Computed values

## NbPt2Se5Te in P3m1
r²SCAN+rVV10 results
incompressibility: 41 GPa

## beta-SnSe in Cmcm
DFT-LDA results
incompressibility: 48 GPa
experiment: SnSe (GeS-type orthorhombic (Phase I), Pnma): bulk modulus = 39.8 GPa (powder, 300 K, EOS fit to synchrotron XRD P-V data)

## strontium cobalt fluoride SrCoF6 in R-3m
PET-OMat-S (machine-learned potential) results
incompressibility: 50 GPa

## CrNi6Bi intermetallic in P4/mmm
MACE-MPA-0 (machine-learned potential) results
incompressibility: 166 GPa

## AlB2-type NbB2 in P6/mmm
rev-vdW-DF2 results
incompressibility: 287 GPa

## Zr3TiC2Ga2 in P3m1
r²SCAN results
incompressibility: 137 GPa

## vanadium nickel germanide VNi2Ge in P21/m
SevenNet-l3i5 (machine-learned potential) results
incompressibility: 161 GPa

## zirconium titanium nickel silicide ZrTiNi2Si2 in P-4m2
SevenNet-l3i5 (machine-learned potential) results
incompressibility: 161 GPa

## zinc platinum fluoride ZnPtF6 in P-31c
GGA-PBEsol results
incompressibility: 47 GPa

## Ta4V3CrFe4 in P2/m
PET-OMat-S (machine-learned potential) results
incompressibility: 197 GPa

## InP in P63/mmc
r²SCAN results
incompressibility: 83 GPa
experiment: InP (zincblende, F-43m): bulk modulus = 72.3 GPa

## LiTaTe2 in P63/mmc
WC results
incompressibility: 60 GPa

## In4AlP3As2 in Imm2
PET-OMAD-S (machine-learned potential) results
incompressibility: 63 GPa

## antiperovskite Sc3InN in Pm-3m
GGA-PBEsol results
incompressibility: 115 GPa

## HfMgTi2Bi2 intermetallic in I4mm
r²SCAN results
incompressibility: 78 GPa

## CaAgBi intermetallic in P-6m2
PET-OMat-S (machine-learned potential) results
incompressibility: 38 GPa

## RuPt3GeSi3 in R3
MACE-MPA-0 (machine-learned potential) results
incompressibility: 170 GPa

## K2PbSnGeTe4 in Cm
PET-MAD-S 1.6 (machine-learned potential) results
incompressibility: 20 GPa

## CsCl-type VRu
rev-vdW-DF2 results
incompressibility: 265 GPa

## MgY2 intermetallic in I4/mmm, on the lattice of MgLa2
HSE results
incompressibility: 25 GPa

## rubidium magnesium tin silicide Rb4Mg2SnSi in Amm2
r²SCAN results
incompressibility: 14 GPa

## 6H-SiC
GFN1-xTB (tight binding) results
incompressibility: 204 GPa
experiment: bulk modulus = 216.5 GPa (6H, ultrasonic)

## magnesium scandium sulfide MgSc3S in Cmmm
MACE-MPA-0 (machine-learned potential) results
incompressibility: 65 GPa

## Co2AuAl4 in Imm2
MACE-MPA-0 (machine-learned potential) results
remark: doubtful: it relaxed to a cell whose proportions differ from the given one's by over 8%
incompressibility: 122 GPa